formula; space group; case; method; remark; result; measured
L12 PdCu3; Pm-3m; -; r2SCAN+rVV10; doubtful: the k-mesh, or the interpolation on it, may be too coarse; "density of states within about 0.2 eV of the Fermi level 0.366 states/eV per atom; mean Fermi velocity 7.249 10⁵ m/s"; -
hexagonal ZnTe; P6₃mc, No. 186; +2% axial strain in the [112̄0] direction; HSE12s; -; computed band gap 2.24 eV; ZnTe (P63mc): band gap 2.3 eV (nanostructure, micro-photoluminescence of single nanowires at room temperature)